We ran r²SCAN on Ba4OTe3 in P4/nmm and found that its energy of formation is -2.30 eV per atom. When K9Pb in P-6m2 is calculated with r²SCAN, the density is 1.29 g/cm³, the energy above competing phases is 47 meV/atom, the cohesive energy is 1.07 eV/atom and the states at Fermi level is 0.67 per eV per atom. We ran r2SCAN+U on Co2LiO4 in I41/amd and found that its density is 4.96 g/cm³ and its energy above competing phases is 6 meV/atom. When Br4CaSn in C2/m is calculated with HSE06, the calculated band gap is 3.25 eV. When InTm3 in Pm-3m is calculated with r²SCAN (remark: 4f moments left out), the largest atomic moment is 0.32 μB, the magnetisation is 0.15 T, the size of the spin polarisation at Fermi level is 48 % and the lead of parallel spins over the best other order is 7.9 meV per magnetic atom. We ran PBE on Cr5CsSe6Te2 in C2/m and found that its density is 5.57 g/cm³, its energy above competing phases is 31 meV/atom and its cohesive energy is 3.53 eV/atom. When KNi2O4 in R-3m is calculated with PET-OMat, harmonic (on a structure that the potential relaxed and DFT didn't), the lowest optical phonon at Γ (negative if imaginary) by a learned potential is 188 cm⁻¹, the highest phonon at Γ without the LO shift by a learned potential is 601 cm⁻¹, the lowest phonon among the waves that double the cell (negative if imaginary) by a learned potential is 73 cm⁻¹, the most imaginary phonon (negative, or 0 if there is none) by a learned potential is 0 cm⁻¹, the top of the phonon spectrum by a learned potential is 613 cm⁻¹ and the mean phonon frequency by a learned potential is 364 cm⁻¹. We ran r2SCAN+U on Ca6Ti6GeF40 in P1 and found that its volume is 16.1 Å³ per atom. When Pd2RuSc3Y3 in P-62m is calculated with PBE, the net moment is 0.00 μB per atom. We ran PBE on FOSb in P21/c and found that its density is 4.78 g/cm³, its energy above competing phases is 11 meV/atom and its cohesive energy is 4.09 eV/atom. When NNiV in P4/nmm is calculated with r²SCAN, the density is 7.25 g/cm³, the energy above competing phases is 202 meV/atom, the cohesive energy is 5.41 eV/atom and the states at Fermi level is 0.62 per eV per atom. Measurements on Cl2Hg3S2 (I213) find a volume of 25.60 Å³/atom (diffraction). When Cl2Hg3S2 in C2/m is calculated with r²SCAN, the volume is 27.3 Å³ per atom. When B2Ca5Ni9Sn2 in P-6m2 is calculated with r²SCAN, the net moment is 0.00 μB per atom. As measured, O3S (Pna21) has a volume of 14.49 Å³/atom (diffraction). We ran r2SCAN+rVV10 on O3S in Cc and found that its volume is 12.7 Å³ per atom. We ran r²SCAN on F2O2Rb2Sn in I4/mmm and found that its energy of formation is -2.37 eV per atom. When BeSSiZr2 in P-6m2 is calculated with r²SCAN, the density is 5.20 g/cm³, the cohesive energy is 5.75 eV/atom and the states at Fermi level is 0.251 per eV per atom. When ClCrCs3O4 in I4/mcm is calculated with r²SCAN (remark: the crystal is unstable), the energy to give off O2 is 4.63 eV per molecule. When AsF4Li7 in I4/mmm is calculated with r²SCAN, the density is 2.61 g/cm³, the energy above competing phases is 94 meV/atom and the cohesive energy is 3.75 eV/atom. When As3MoRbRe2 in P21/m is calculated with r2SCAN+rVV10, the volume is 23.9 Å³ per atom. We ran r2SCAN+rVV10 on O8P2Pb3 in C2/m and found that its net moment is 0.00 μB per atom. When Br2Mn in R-3m is calculated with r2SCAN+U+rVV10, the net moment is 0.00 μB per atom. When MnNdSb2 in P4/nmm is calculated with r²SCAN, the volume is 25.7 Å³ per atom. We ran rev-vdW-DF2 on CI2La2 in R-3m and found that its density is 5.80 g/cm³ and its energy above competing phases is 169 meV/atom. We ran r2SCANh on AlO4Sb in P-421m and found that its volume is 10.1 Å³ per atom. When Cu2LaO6Sr in P4/mmm is calculated with r²SCAN, the energy of formation is -1.93 eV per atom. We ran r2SCAN+rVV10 on Br6Ca2La in P21/m and found that its density is 3.90 g/cm³, its energy above competing phases is 27 meV/atom and its cohesive energy is 4.15 eV/atom. We ran r2SCAN+rVV10 with independent particles and HSE06's gap, where absorption reaches 1 per μm on AgCl6InRb2 double perovskite (gap: HSE06, wavelength: 589, thickness: 500) and found that its photon energy at which absorption reaches 1 per μm is 3.07 eV. When Ba6Cr2O9 in R32 is calculated with r²SCAN, the net moment is 0.00 μB per atom. We ran r2SCAN+U on NiPtGe2O6 in Cmmm and found that its energy of formation is -1.39 eV per atom. When EuHfN4Zr2 in R-3m is calculated with r²SCAN, the volume is 12.8 Å³ per atom. When Li3LuNd2S4Se2 in P-3m1 is calculated with r²SCAN (remark: 4f moments left out), the net moment is 0.00 μB per atom. When Li2O3Re in C2/m is calculated with r2SCAN linear response, the magnon bandwidth by linear response is 445 meV, the Curie-Weiss temperature by linear response is -1026 K and the magnon speed by linear response is 166.0 km/s.